{"formula": "manganese aluminum boride MAB phase", "sg": "Cmmm, No. 65", "xc": "LDA (VWN)", "calculated band gap [eV]": 0.00, "observed": "band gap = 0 eV (metallic, no gap)"}